formula  symmetry  case  observed  functional  remark  volume [Å³/atom]
orthorhombic CaI2  Pnma, orthorhombic  -  -  r²SCAN  -  42.4
rhombohedral Rh2CoNiAl4  R-3m, rhombohedral  -  -  r²SCAN  -  12.5
orthorhombic BeHg4Se3Te2  Imm2, orthorhombic  -  -  PBEsol  -  28.4
RhSn  C2/m  -  RhSn (P213): volume 16.92 Å³/atom (diffraction)  BEEF-vdW  -  18.1
Sc4Zr2Al2SiC  I4/mmm  -  -  r²SCAN  -  21.0
beta-GaS  -  -  volume 21.57 Å³/atom (diffraction)  HSE06+D3  -  21.9
orthorhombic Ru2PtPdNi4  Pmm2, orthorhombic  -  -  PET-OMAD-S (machine-learned potential)  -  12.3
tetragonal Ta2Co9Ni  P4/mmm, tetragonal  -  -  PBEsol  -  11.3
triclinic Cs2SnPbSe6  P1, triclinic  -1% equibiaxial strain in (001)  -  PBEsol  -  34.7
cubic Ba2GaSbO6  Fm-3m, cubic  -  -  vdW-DF-C09  -  13.3
Cd2HgZnS4  Pm  +3% biaxial strain in the (001) plane  -  r²SCAN  -  24.7
orthorhombic MnBSbO  Pmc21, orthorhombic  -  -  PBEsol  -  15.7
tetragonal CsLaTi2O6  P4/mmm, tetragonal  -  -  PBEsol  -  12.4
monoclinic YMn3Zn9  C2/m, monoclinic  -  -  SevenNet-0 (machine-learned potential)  not the ground state  15.4
tetragonal TiNbSn2As2  P4mm, tetragonal  +4.5% equibiaxial strain in (001)  -  PBEsol  -  20.7
HgGaF5  Immm  -  -  r²SCAN  -  14.7
orthorhombic Sc6S2OSe6  Imm2, orthorhombic  -1.2% equibiaxial strain in (001)  -  r²SCAN  -  30.9
monoclinic Nb2Se3  P21/m, monoclinic  -  volume 20.02 Å³/atom (diffraction)  PBEsol  -  19.4
tetragonal Mo2FeB2  P4/mbm, tetragonal  -  volume 10.60 Å³/atom (diffraction)  SevenNet-l3i5 (machine-learned potential)  -  10.5
trigonal PbMg7S6Se2  P3m1, trigonal  -  -  r²SCAN  -  24.8
tetragonal MgMnCu4Cd2  P4/mmm, tetragonal  -  -  vdW-DF2  -  16.8
Rb3NbSe3Te  R3m  -  -  PBEsol  -  36.0
tetragonal CoMn3  P4/nmm, tetragonal  -  -  PET-OMat-S (machine-learned potential)  -  10.7
tetragonal Ge3Sn2Se5  I4/mmm, tetragonal  -  -  r²SCAN  -  24.9
TiVO4  I-4m2  -0.75% biaxial strain in the (001) plane  -  r²SCAN  -  11.1
monoclinic Mg2CdI6  C2/m, monoclinic  under an applied pressure of 2 GPa  -  r2SCAN+D3(BJ)  -  32.2
HfTiAg  P4/nmm  -  -  PBEsol  -  18.1
rhombohedral V4TiC5  R-3m, rhombohedral  -  -  HSE06  -  8.9
tetragonal W5Ge3  I4/mcm, tetragonal  -  -  CHGNet 0.3.0 (machine-learned potential)  -  15.5
Si2C3  Imma  +0.8% biaxial strain in the (010) plane  -  HSE06+D3(BJ)  -  10.5
tetragonal Ba2ScN4  I4/mmm, tetragonal  -  -  TM  -  17.8
orthorhombic SeO2Cl2  Fdd2, orthorhombic  -  -  rev-vdW-DF2  -  22.7